PBEsol predicts that Cs₂LiAlCl₆ (Fm3̄m) (pressurized to 0.5 GPa) (remark: without LO-TO splitting) has a highest zone-center phonon of 342 cm-1.
HSE06 predicts that ZnCdSe₂ (P3m1) ((4,4) superlattice) has a computed band gap of 1.65 eV. Experiment gives ZnCdSe2 (alloy, F-43m) a band gap of 2.1 eV (experimental value quoted from Adachi's 2009 compilation).
SevenNet-l3i5 (machine-learned potential) gives ZrNiCuSi₂ (I4̄m2) (uniaxially strained by +1.2% along [100]) (remark: without LO-TO splitting) a highest zone-center phonon of 496 cm-1.
r²SCAN+D3(BJ)-ATM gives FrCs3Br4 (Cmmm) (-2.25% biaxial strain in the (010) plane) a lowest optical phonon at the zone centre (negative if imaginary) of 19.65 cm⁻¹, a mean electronic relative permittivity of 2.554 and a long-wavelength refractive index (mean over directions) of 1.598.
r²SCAN predicts that YVS4 (I41/amd) has an electron effective mass of 0.63 m_e.
BEEF-vdW predicts that NbWAlCu (Pmm2) (fixed NbWIrCu cell) has a computed band gap of 0.00 eV.
GFN1-xTB (tight binding) gives platinum monosulfide (P4₂/m) (ε_biax = +1.5% in the (001) plane, all other strains zero) a lowest optical phonon at the zone centre (negative if imaginary) of 55.79 cm⁻¹.
r²SCAN gives KScSe₂ (R3̄m) (fixed KScS₂ cell) a mean distance to the nearest neighbour of 2.766 Å and a mean distance from the Se site to its 3 nearest neighbours of 2.663 Å.
rVV10 gives MgGeS₂ (P6₃mc) a formation energy of -0.89 eV/atom.
PBEsol gives Sc3Au (Pm-3n) (remark: without LO-TO splitting) a highest zone-center phonon of 273 cm-1.
OFR2 predicts that ZrTiAs₂ (R3̄m) has a formation energy of -1.06 eV/atom.
PBEsol predicts that IrN2 (P21/c) (+1.5% uniaxial strain along [100]) has a lowest optical phonon at the zone centre (negative if imaginary) of 174.1 cm⁻¹.